Simulation summary

DFT (r2SCAN) gives NbMo4PtAl2 (space group Pm) a volume of 15.5 Å³ per atom. DFT (r2SCAN) predicts that monoclinic CoGe (space group C2/m) has a volume of 13.0 Å³ per atom. Experimentally, unstrained ScVO4 (I41/amd) has a volume of 11.79 Å³/atom (296 K, diffraction). SevenNet-l3i5 (machine-learned potential) predicts that scheelite scandium vanadate (biaxially strained by -1% in the (001) plane) has a volume of 10.7 Å³ per atom. DFT (PBEsol) gives Mg7Li (space group P-6m2) a volume of 22.0 Å³ per atom. DFT (PBEsol) predicts that trigonal V4Mo3Ir2 (space group P-3m1) (under 8 GPa pressure) has a volume of 13.5 Å³ per atom. MACE-MPA-0 (machine-learned potential) predicts that HgCoS2 (space group P63/mmc) (remark: doubtful: it relaxed to a cell whose proportions differ from the given one's by over 8%) has a volume of 20.0 Å³ per atom. hybrid DFT (HSE06) gives Sc4InSnC2 (space group P-6m2) a volume of 18.3 Å³ per atom. Measurements on LuS (Fm-3m) find a volume of 19.21 Å³/atom (diffraction). DFT (r2SCAN) gives hexagonal lutetium monosulfide (LuS) (space group P63/mmc) a volume of 19.6 Å³ per atom.